compound, symmetry, method, volume [Å³ per atom], lab value
Al₂AsGaP₂, I4̄m2, PET-MAD-S 1.6 (machine-learned potential), 21.2, -
Ca2HgPb, Fm-3m, TPSS, 28.7, -
AlGaIn₂SSe₃, Cm, HSE06+D3, 26.6, -
gallium sesquisulfide (Ga₂S₃), Imm2, DFT (PBEsol), 21.3, "Ga2S3 (Cc): volume = 21.34 Å³/atom (294 K, diffraction)"